Simulation summary

cubic perovskite SrNbO3 in Pm-3m, No. 221 (+0.8% strain applied along the [111] axis) was studied in GGA-PBEsol, where its atomic volume equals 13.0 Å^3/atom. Measurements on unstrained SrNbO3 (Pnma) find a volume of 13.07 Å³/atom (diffraction). Within GGA-PBE, ordered W0.5Mo0.5N in Pmm2, No. 25 is found to have an atomic volume of 10.3 Å^3/atom. ordered In0.25Ga0.75Te0.5Se0.5 in P3m1, No. 156 (at 4 GPa) was studied in DFT-LDA, where its atomic volume equals 25.1 Å^3/atom. ordered Hf0.4Zr0.6O2 in R-3m, No. 166 (ε_biax = +3% in the (0001) plane) was studied in SevenNet-l3i5 (machine-learned potential), where its atomic volume equals 11.5 Å^3/atom. CaPd5 in P6/mmm was studied in r²SCAN, where its atomic volume equals 17.9 Å^3/atom. When it is measured, the volume is 16.15 Å³/atom (diffraction). GaAlSb2 in R3m (-4.5% uniaxial strain along [11-20]) was studied in PET-OMat-S (machine-learned potential), where its atomic volume equals 29.4 Å^3/atom. ordered In0.5Al0.5Sb in P-4m2, No. 115 (at 8 GPa) was studied in PBE+SOC, where its atomic volume equals 28.9 Å^3/atom. Ga1 Ni3 in Pm-3m, No. 221 was studied in GGA-PBEsol, where its atomic volume equals 11.1 Å^3/atom. Within GGA-PBEsol, Ir1 Ni1 Si1 in F-43m, No. 216 is found to have an atomic volume of 13.8 Å^3/atom. Within r²SCAN, Ni8Ge3Si5 in Pm is found to have an atomic volume of 12.4 Å^3/atom. Within DFT-LDA, Hf1 Nb1 O6 Sr2 in P4/mmm, No. 123 (+0.75% strain applied along the [110] axis) is found to have an atomic volume of 13.1 Å^3/atom. ordered Rb0.5Li0.5TaO3 in Pmm2, No. 25 (-1% strain applied along the [100] axis) was studied in GGA-PBEsol, where its atomic volume equals 12.7 Å^3/atom. Within GGA-PBE, Ca2 Hf1 O6 Sn1 in Amm2, No. 38 is found to have an atomic volume of 13.9 Å^3/atom. Within GGA-PBEsol, Cd1 Ga2 O4 in Cc, No. 9 is found to have an atomic volume of 13.3 Å^3/atom. Fe1 O7 Sr3 Te1 in I4mm, No. 107 was studied in GGA-PBE, where its atomic volume equals 14.6 Å^3/atom. Within GGA-PBEsol, Sr2CuO3 in Immm (+0.75% uniaxial strain along [010]) is found to have an atomic volume of 14.3 Å^3/atom. In experiments on unstrained Sr2CuO3 (Immm), the volume is 14.54 Å³/atom (diffraction). Within MACE-MPA-0 (machine-learned potential), NiB in Cmcm is found to have an atomic volume of 7.9 Å^3/atom. As measured, it has a volume of 8.02 Å³/atom (diffraction). Fe1 K1 La1 O6 Ta1 in F-43m, No. 216 was studied in PET-OMat-S (machine-learned potential), where its atomic volume equals 12.4 Å^3/atom. Br4 Cu5 F1 in I4/mmm, No. 139 (at 9 GPa) was studied in GFN1-xTB (tight binding), where its atomic volume equals 17.5 Å^3/atom. Within SevenNet-0 (machine-learned potential), ordered Mg2Sn0.5Si0.5O4 in P2/m, No. 10 is found to have an atomic volume of 10.2 Å^3/atom. Within optB86b-vdW, Ni1 Ru2 in P4/nmm, No. 129 is found to have an atomic volume of 12.7 Å^3/atom. O6 Si2 Zr1 in C222, No. 21 was studied in GGA-PBEsol, where its atomic volume equals 17.2 Å^3/atom. BaSrTi2O6 in P4mm (+1.2% uniaxial strain along [100]) was studied in RPBE, where its atomic volume equals 13.3 Å^3/atom. ordered Mg0.5Zn0.5O in R3m, No. 160 (at 8 GPa) was studied in rigid-ion Morse (force field), where its atomic volume equals 11.3 Å^3/atom.